compound  symmetry  system  theory  result  observed
In2GaSb3  Imm2  +1.2% uniaxial strain along [100]  DFT-PBEsol  lowest zone-center optical phonon frequency (negative if imaginary) 39.61 1/cm  -
MoSnSe4  P-6m2  -  PBE+D3(BJ)  formation energy from the elements -0.29 eV atom⁻¹  -
ordered Hf0.4Zr0.2Ti0.4N  Imm2  +1.6% biaxial strain in the (100) plane, other dimensions held  DFT-r2SCAN  average nearest-neighbor distance 2.217 Å; minimum first-shell distance around Ti 2.202 Å; maximum first-shell bond length around titanium 2.256 Å  -
Zr4Al3C6  P6_3/mmc  +1.5% uniaxial strain along [0001]  AM05  theoretical E_gap 0.00 eV  -
Ag7MnAs4  P-42m  at 1 GPa  RPBE  net magnetization 0.25 μB/atom  -
wurtzite zinc telluride  -  +3% biaxial strain in the (0001) plane, other dimensions held  DFT-PBEsol  theoretical smallest valence-to-conduction band gap at the same k-point 0.999 eV  ZnTe (P63mc): band gap = 2.3 eV (nanostructure, micro-photoluminescence of single nanowires at room temperature)
Li2MnCoP2  P-4m2  -1% biaxial strain in the (001) plane  PBE+rVV10L  near-Fermi-level density of states (DOS, window half-width ≈ 0.2 eV) 0.569 states/eV per atom; energy difference ΔE with respect to the unstrained lattice 1.659 meV/atom; ⟨σ_∥⟩ (tension positive) -1.989 GPa  -
InGaO3  C2/m  at 16 GPa  DFT-r2SCAN  orientationally averaged effective hole mass (harmonic average) 1.958 m0  -
Sc3Ga2AlN6  Cm  -  DFT-r2SCAN  electron effective mass 0.33 m0  -
AgCuI2  P3m1  -  DFT-PBEsol  lowest zone-center optical phonon frequency (negative if imaginary) 26.84 1/cm  -
CdMnCl4  -  ultrathin sheet, +2% uniaxial strain in its plane, at right angles to a shortest lattice vector, other dimensions held  DFT-HSE06  maximum atom-resolved spin moment 4.574 μ_B  -
ZrTaCN  P4/mmm  -0.8% uniaxial strain along [001]  DFT (LDA)  theoretical E_gap 0.00 eV  -